GaFe5V4 (space group P4/mmm, #123)
functional: PET-OMat-S (machine-learned potential)
volume: 11.9 Å³ per atom

Mn3Si (space group Fm-3m)
functional: r²SCAN
volume: 10.8 Å³ per atom
measured: volume 11.67 Å³/atom (diffraction)

Cd2MgS2Se (space group Cm, #8)
functional: r²SCAN
volume: 25.6 Å³ per atom

Au2Rh6Ti (space group Immm, #71)
functional: r²SCAN
volume: 14.7 Å³ per atom

1T-titanium disulphide
functional: LDA
volume: 17.4 Å³ per atom
measured: volume 19.14 Å³/atom (diffraction)

rhombohedral lanthanum iron oxide (space group R-3c, #167)
functional: MS-PBEl
volume: 12.3 Å³ per atom
measured: LaFeO3 (Pnma): volume 12.14 Å³/atom (275 K, diffraction)

Pd4Pt5Rh (space group P4/mmm, #123)
functional: PBEsol
volume: 14.7 Å³ per atom

Cu2Au4Ag4Mn (space group Cm, #8)
functional: r²SCAN
volume: 16.2 Å³ per atom

La2CuSi (space group R3m)
functional: r²SCAN
volume: 23.8 Å³ per atom

Sr8TeSe3H8 (space group C2/m, #12)
functional: PBEsol
remark: doubtful: it relaxed to a cell whose proportions differ from the given one's by over 8%
volume: 20.1 Å³ per atom

Sr3GeO (space group Imma, #74)
functional: PBEsol
volume: 25.2 Å³ per atom
measured: Sr3GeO (Pnma): volume 25.73 Å³/atom (diffraction)

MoTa4Nb (space group P-1, #2)
functional: HSE06
volume: 17.6 Å³ per atom

LaAl (space group Cmcm)
functional: HSE06
volume: 26.7 Å³ per atom

MgIn2SeSTe2 (space group P1)
functional: PBE0-1/3
volume: 31.5 Å³ per atom

In3CuLa (space group Fmm2, #42)
functional: HSE06
volume: 24.1 Å³ per atom

ZnTi2N MAX phase
functional: PBEsol
volume: 12.8 Å³ per atom